First-principles data

We ran PBE+D3 on Al4SSeTe2 (No. 156) (-3% isotropic strain within the (0001) plane) and found that its atomic volume is 26.2 Å³ per atom.
We ran PBE on Mo (No. 229) (uniaxial strain ε = -1.2% along [111]) and found that its atomic volume is 15.8 Å³ per atom. As measured, unstrained Mo (Im-3m) has a volume of 15.57 Å³/atom (diffraction).
When CoNiO6Ti2 (No. 146) (uniaxial strain ε = +2.4% along [0001]) is calculated with PBEsol (remark: not the ground state), the atomic volume is 10.0 Å³ per atom.
We ran PBEsol on Ge3Pt4Si (No. 6) and found that its atomic volume is 15.9 Å³ per atom.